Simulation summary

HfNi2Si2 in I4/mmm, Li substituting for Si, 10% Li | DFT-r2SCAN | lattice parameter a: 3.726 Å | cell parameter along the c axis: 9.597 Å | avg. dopant–NN distance (5 neighbors): 2.256 Å | volume change per atom: -0.169 %
Te2V in P-3m1, Pt_V, 1 of 9 replaced | rVV10 | lattice parameter a: 3.811 Å | cell parameter along the c axis: 6.384 Å | avg. dopant–NN distance (6 neighbors): 2.740 Å | volume change per atom: 0.682 %
Ba4IrSr5 in I4/mmm | DFT-r2SCAN | lattice parameter a: 13.33 Å | cell parameter along the c axis: 6.111 Å
Hg3Th in P63/mmc, In_Hg, 1 of 18 replaced | DFT-r2SCAN | lattice parameter a: 6.802 Å | cell parameter along the c axis: 4.981 Å | avg. dopant–NN distance (12 neighbors): 3.285 Å | volume change per atom: 0.257 %
HfZrSn2O8 in Pm | DFT-r2SCAN | lattice parameter a: 6.031 Å | b: 3.463 Å | cell parameter along the c axis: 7.185 Å
C2NbTa in P2/m | DFT-r2SCAN | lattice parameter a: 5.491 Å | b: 3.161 Å | cell parameter along the c axis: 7.744 Å
P3Sr in C2/m, Sn_P (site 2 of 4), 1 of 24 replaced | DFT-r2SCAN | lattice parameter a: 11.68 Å | b: 7.441 Å | cell parameter along the c axis: 8.670 Å | avg. dopant–NN distance (3 neighbors): 2.560 Å | volume change per atom: 1.986 %
Pd6SnAs in C2/m | DFT-PBEsol | lattice parameter a: 7.679 Å | b: 4.443 Å | cell parameter along the c axis: 7.611 Å | volumetric mass density: 11.31 g/cm^3 | mean NN distance: 2.606 Å | mean Sn–neighbor distance (14 nearest neighbors): 2.901 Å
Al2Ge2La in P-3m1 | DFT-r2SCAN | lattice parameter a: 4.271 Å | cell parameter along the c axis: 7.081 Å; vs measured: a = 4.297, c = 7.013 Å (diffraction)
BaS3Te in Pnma | DFT-PBEsol | lattice parameter a: 7.149 Å | b: 6.848 Å | cell parameter along the c axis: 10.98 Å | volumetric mass density: 4.462 g/cm^3 | mean NN distance: 2.568 Å | mean Te–neighbor distance (3 nearest neighbors): 2.405 Å
CaIr2Zr2 in Fmmm | DFT-r2SCAN (remark: doubtful) | lattice parameter a: 6.381 Å | b: 6.382 Å
Ge3Nb2Ti3 in P63/mcm | DFT-r2SCAN | lattice parameter a: 7.639 Å | cell parameter along the c axis: 5.303 Å